magnesium arsenide MgAs2, slab cut parallel to the (001) plane, about 8 Å thick, with P for the outermost As by DFT (LDA) => valence band maximum below the vacuum level 4.74 eV
SnS in I4/m, (100) surface, 5.5 Å film by hybrid DFT (HSE06) => valence band maximum below the vacuum level 5.29 eV; vs lab value: SnS (Pnma): ionisation energy = 4.71 eV (single crystal, (100) face, XPS valence band edge and secondary electron cutoff)
Cd2Zn3S2Te3 in R3m, (11-20) surface plane, 8.4 Å film by DFT (PBEsol) => valence band maximum below the vacuum level 5.43 eV
In3SeF7, freestanding sheet by WC (remark: doubtful) => valence band maximum below the vacuum level 7.51 eV